GGA-PBE gives hafnia (Pca21) (+1% strain along [100], no Poisson relaxation) a computed direct band gap of 4.573 eV. Experiment gives unstrained HfO2 (monoclinic, P21/c) a smallest direct gap of 5.61 eV (powder, 300 K, diffuse reflectance). HSE06@PBE predicts that ordered Cd0.75Zn0.25S (Pm) has a computed direct band gap of 2.191 eV. PBE+D3(BJ) gives antimony sulfide (Pnma) (under uniaxial strain of -1.5% in the [010] direction) a computed direct band gap of 1.176 eV. As measured, unstrained Sb2S3 (Pnma) has a smallest direct gap of 1.72 eV (single crystal, optical absorption). HSE06@PBE predicts that SnSiO4 (P21) (+2% biaxial strain in the (001) plane) has a computed direct band gap of 4.988 eV. HSE gives Mg3ZnSe4 (P3m1) a computed direct band gap of 3.061 eV. HSE predicts that Al3PAs2 (I-4m2) has a computed direct band gap of 2.536 eV. HSE06@PBE gives a two-dimensional structure of silicon phosphide (under an in-plane biaxial strain of +1%) a computed direct band gap of 2.493 eV. GGA-PBEsol predicts that ordered Hf0.5Ti0.5SnO4 (P3m1) (+1.5% strain along [0001], no Poisson relaxation) has a computed direct band gap of 3.588 eV. HSE06@PBE predicts that sodium hydride (Fm-3m) ((001)-plane biaxial strain: -0.5%) has a computed direct band gap of 5.829 eV. HSE06@PBE gives berlinite-type gallium phosphate ((0001)-plane biaxial strain: +1.2%) a computed direct band gap of 6.871 eV. Experimentally, unstrained GaPO4 (P3121) has a band gap of 7.1 eV. HSE06@PBE predicts that ordered Ge0.5Si2.5N4 (I-4) ((001)-plane biaxial strain: +0.8%) has a computed direct band gap of 5.334 eV. HSE06@PBE predicts that CaHfO2F2 (R3m) (-2.4% uniaxial strain along [11-20]) has a computed direct band gap of 7.665 eV. LDA predicts that WMoS4 (P-3m1) (-3% biaxial strain in the (0001) plane) has a computed direct band gap of 1.899 eV. In experiments on unstrained Mo0.5W0.5S2 (alloy, 2H, P63/mmc), the smallest direct gap is 1.94 eV (80 K, reflectance spectroscopy). GGA-PBE predicts that CaHfMoO6 (F-43m) has a computed direct band gap of 1.373 eV. PBE0 predicts that Sc3Al2InN6 (C2/m) ((001)-plane biaxial strain: -1.5%) has a computed direct band gap of 2.632 eV. HSE gives CuZn2InSe4 (I-42m) a computed direct band gap of 1.292 eV. PBE0@PBE predicts that ordered Ga0.5Al0.5P0.5Sb0.5 (I212121) has a computed direct band gap of 1.646 eV. GGA-PBE gives Ag2CO3 (C2/m) (on the lattice of Na2CO3) a computed direct band gap of 0.723 eV. HSE06@PBE predicts that ordered Sn0.75Ge0.25Se (Pm) ((001)-plane biaxial strain: -0.5%) has a computed direct band gap of 1.374 eV. GW (G0W0@PBE) gives hexagonal lanthana (P-3m1) a computed direct band gap of 5.508 eV. In the lab, La2O3 (C-form, Ia-3) shows an optical gap of 5.6 eV (film, onset of strong absorption, UV absorption edge). GGA-PBEsol gives ordered Sn0.25Ge0.25Si0.5O2 (P1) a computed direct band gap of 2.944 eV. LDA gives ordered Cd0.8Zn0.2Se (Imm2) a computed direct band gap of 0.311 eV. HSE06@PBE predicts that germania (P6422) has a computed direct band gap of 4.908 eV. As measured, GeO2 (rutile, P42/mnm) has a band gap of 4.6 eV (single crystal, spectroscopic ellipsometry). HSE06@PBE gives Bi5SbTe6 (P3m1) (+0.75% biaxial strain in the (0001) plane) (remark: doubtful: the gap is so narrow that the bands may be crossed or inverted) a computed direct band gap of 0.112 eV.